BC8 C, +2.4% biaxial strain in the (110) plane by DFT-r2SCAN => volume 6 Å³ per atom [expt.: unstrained C (Fd-3m): volume = 5.67 Å³/atom (323 K, diffraction)]
InS [C2/m, monoclinic] by PBE+D3(BJ) => density 5.306 g/cm³, mean distance to the nearest neighbour 2.553 Å, lattice constant a 11.69 Å, lattice constant b 3.973 Å, lattice constant c 4.238 Å, β of the conventional cell 110.9 ° [expt.: InS (Pnnm): density = 5.18 g/cm³]
Zr2MoRu3Si3 [Amm2, orthorhombic], -1% uniaxial strain along [100] by DFT-PBEsol => density of states within about 0.2 eV of the Fermi level 0.587 states/eV per atom, energy relative to the unstrained cell 0.674 meV/atom, uniaxial stress, positive in tension -1.476 GPa
rutile IrO2, -3% uniaxial strain along [110] by rev-vdW-DF2 => density of states within about 0.2 eV of the Fermi level 0.473 states/eV per atom
cubic HfO2 [Fm-3m] by DFT-PBEsol => volume 11 Å³ per atom [expt.: volume = 11.15 Å³/atom (diffraction)]
ordered Sn1.5Ge0.5C [I-4m2, tetragonal], -0.75% uniaxial strain along [110] by RPBE => density of states within about 0.2 eV of the Fermi level 0.134 states/eV per atom, energy relative to the unstrained cell 0.422 meV/atom, uniaxial stress, positive in tension -0.683 GPa
SrNi2Ge2 [I4/mmm, tetragonal] by DFT-r2SCAN => density of states within about 0.2 eV of the Fermi level 0.599 states/eV per atom
ordered CsPbCl1.5Br1.5 [Pmmm, orthorhombic], +2.4% uniaxial strain along [010], other dimensions held by DFT (LDA) => hole mass (harmonic mean over directions) 0.161 m_e